Calculated properties

formula; symmetry; case; measured; functional; volume [Å³/atom]
cubic AgPd7; Fm-3m; -; -; PET-OMAD-S (machine-learned potential); 14.7
orthorhombic Sn2Co2Cu; Pmma; +1.6% biaxial strain parallel to (100); -; PET-OMat-S (machine-learned potential); 15.9
tetragonal AgFeO4; I-4; -; -; DFT (PBEsol); 14.2
tetragonal Ge7Si; P-4m2; -; -; DFT (LDA); 22.2
Ag5PdAl9; R3; +2.4% biaxial strain in the (10-10) plane; -; PET-OMat-S (machine-learned potential); 18.2
VO; I-4m2; -; VO (Fm-3m): volume 8.57 Å³/atom (diffraction); DFT (PBEsol); 11.2
orthorhombic MgCd3S2Te2; Pmm2; -; -; DFT (PBEsol); 28.7
trigonal Ga2CuNi3Hf2; P3m1; [0001] axis strained uniaxially by +0.75%; -; PET-OMat-S (machine-learned potential); 14.7
rhombohedral MgGeH6; R-3; -; -; r²SCAN+D3(BJ); 8.8
XeN2O4F2; P-1; -; -; HSE06+D3(BJ); 16.7
hexagonal InPt2; P6_3/mmc; -1% biaxial strain parallel to (0001); -; MACE-MPA-0 (machine-learned potential); 17.0
triclinic C14H16N2O6; P-1; under 4 GPa; C14H16N2O6 (P-1) at ambient pressure: volume 9.51 Å³/atom (298 K, diffraction); HSE06+D3(BJ); 7.4
rhombohedral GaRuO3; R-3; -; -; SevenNet-0 (machine-learned potential); 10.4
Pb5SnZnSe7; R3m; -1% uniaxial strain along [0001]; -; PET-OMAD-S (machine-learned potential); 26.4
antiperovskite SnBa3O; Pm-3m; +3% biaxial strain parallel to (001); unstrained SnBa3O (Pm-3m): volume 32.34 Å³/atom (diffraction); r²SCANh+SOC; 34.0
cubic Na2Se; Pn-3m; -; Na2Se (Fm-3m): volume 26.31 Å³/atom (diffraction); DFT (PBEsol); 40.3